Calculated properties

CsMgH$_{3}$ [No. 166]
functional: HSE06
calculated min. direct gap: 3.66 eV

Pd₂I₃Cl [Pc, monoclinic]
functional: rev-vdW-DF2
E$_{form}$: -0.31 eV atom⁻¹

CsPtBr$_{3}$ [No. 221]
functional: r2SCAN
total magnetic moment per atom: 0.00 Bohr magnetons per atom

K$_{2}$Cu$_{2}$ZrS$_{4}$ [No. 132]
functional: PBE
E$_{form}$: -1.07 eV atom⁻¹

LiMn$_{2}$FeC [No. 123]
functional: r2SCAN
density: 4.82 g cm⁻³
atomization energy per atom: 3.99 eV atom⁻¹
electronic density of states at the Fermi level N(E$_{F}$): 0.059 per eV per atom

CuFeO(AsO$_{4}$) [No. 62]
functional: r2SCAN
E$_{form}$: -1.29 eV atom⁻¹

Mn$_{2}$MoO$_{4}$ [No. 91]
functional: r2SCAN+U
total magnetic moment per atom: 0.29 Bohr magnetons per atom

Li$_{2}$CdSnS$_{4}$ [No. 82]
functional: HSEsol
calculated min. direct gap: 3.20 eV
density: 3.48 g cm⁻³
E$_{hull}$ (compound itself excluded from the hull): 5 meV atom⁻¹
measured: Li2CdSnS4 (Pmn21): band gap 3.26 eV (powder, diffuse reflectance)

Cr$_{5}$O$_{12}$ [No. 60]
functional: r2SCAN+U
E$_{form}$: -1.84 eV atom⁻¹
measured: formation enthalpy -2935.1 kJ/mol (298 K)

BaNi$_{2}$GeP [No. 63], non-spin-polarized
functional: r2SCAN+rVV10
density: 6.20 g cm⁻³
atomization energy per atom: 4.64 eV atom⁻¹
electronic density of states at the Fermi level N(E$_{F}$): 0.701 per eV per atom

RbEr(SO$_{4}$)$_{2}$ [No. 155]
functional: r2SCAN
E$_{form}$: -2.25 eV atom⁻¹

CsFeTiO$_{4}$ [No. 8]
functional: r2SCAN+U
total magnetic moment per atom: 0.00 Bohr magnetons per atom

cubic perovskite CsCdF3 [Pm-3m]
functional: DD-r2SCANH with spin-orbit coupling
calculated E$_{g}$: 8.20 eV

MoHCl2 [Cmcm]
functional: r2SCAN+U+rVV10
maximum local magnetic moment: 1.35 μB
magnetic polarization J: 0.00 T
energy advantage of parallel spin alignment over the best alternative arrangement: -182.1 meV per magnetic atom

W$_{2}$Cl$_{7}$ [No. 5]
functional: r2SCAN+U+rVV10
total magnetic moment per atom: 0.56 Bohr magnetons per atom

Cs$_{2}$CoF$_{5}$ [No. 107]
functional: r2SCAN
density: 3.91 g cm⁻³
E$_{hull}$ (compound itself excluded from the hull): 72 meV atom⁻¹
atomization energy per atom: 3.92 eV atom⁻¹

Cs$_{2}$Cr$_{3}$ZrO$_{12}$ [No. 155]
functional: r2SCAN
volume per atom: 17.6 Å3/atom

ScBeAl [No. 189], non-spin-polarized
functional: r2SCAN
density: 2.77 g cm⁻³
atomization energy per atom: 4.05 eV atom⁻¹
electronic density of states at the Fermi level N(E$_{F}$): 0.27 per eV per atom

Ba$_{2}$YTaO$_{6}$ (barium yttrium tantalate) [No. 225]
functional: r2SCAN+U ΔSCF, scaled to measurement
estimated lowest Eu²⁺ 4f→5d absorption energy: 3.33 eV

Sr$_{2}$Ir$_{3}$Al [No. 194]
functional: r2SCAN
calculated E$_{g}$: 0.00 eV

FeSeI [No. 24]
functional: r2SCAN+rVV10
total magnetic moment per atom: 0.00 Bohr magnetons per atom

RbMnF$_{4}$ [No. 148]
functional: r2SCAN+U
volume per atom: 16.2 Å3/atom
measured: RbMnF4 (P21/c): volume 15.33 Å³/atom (293 K, diffraction)

(SBrF$_{2}$)(AsF$_{6}$) [No. 4]
functional: r2SCAN+D4
total magnetic moment per atom: 0.00 Bohr magnetons per atom

LiCuO$_{2}$ [No. 12]
functional: HSE06
volume per atom: 9.4 Å3/atom

LiB$_{6}$ (lithium hexaboride) [No. 65]
functional: PBE
total magnetic moment per atom: 0.00 Bohr magnetons per atom

K2NiF4-type dipotassium manganese tetrafluoride
functional: HSE06
volume per atom: 16.7 Å3/atom

Hg$_{6}$S$_{3}$F$_{2}$ [No. 42]
functional: r2SCAN+D4
E$_{form}$: -0.58 eV atom⁻¹

Li7Sn [R-3m]
functional: PBE
density: 1.87 g cm⁻³
atomization energy per atom: 2.02 eV atom⁻¹
electronic density of states at the Fermi level N(E$_{F}$): 0.27 per eV per atom

Na2LiAuO2 [Fmmm]
functional: r2SCAN
E$_{form}$: -1.29 eV atom⁻¹

MnFe$_{2}$As$_{3}$ [No. 193], double counting: fixed, kelvin: 600
functional: PBEsol+DMFT at 600 K with a fixed double counting
magnetic-ion PDOS normalized to the total DOS at the poorer DMFT gap edge (0 when the gap is absent or determined by a wide band): 0.0 %

GdIr$_{3}$Be$_{2}$ [No. 191]
functional: r2SCAN
total magnetic moment per atom: 1.18 Bohr magnetons per atom

Sc$_{4}$Ta$_{3}$N$_{5}$ [No. 164]
functional: PBEsol
minimum plasma frequency over all directions: 1.61 eV
ħω_p (largest principal component): 3.31 eV
Fermi velocity (RMS average): 4.22 10⁵ m/s
electron mean free path–resistivity product λρ_0: 27.0 10⁻¹⁶ Ω m²
ρλ along the best axis: 20.2 10⁻¹⁶ Ω m²
highest ρλ among the transport axes: 82.3 10⁻¹⁶ Ω m²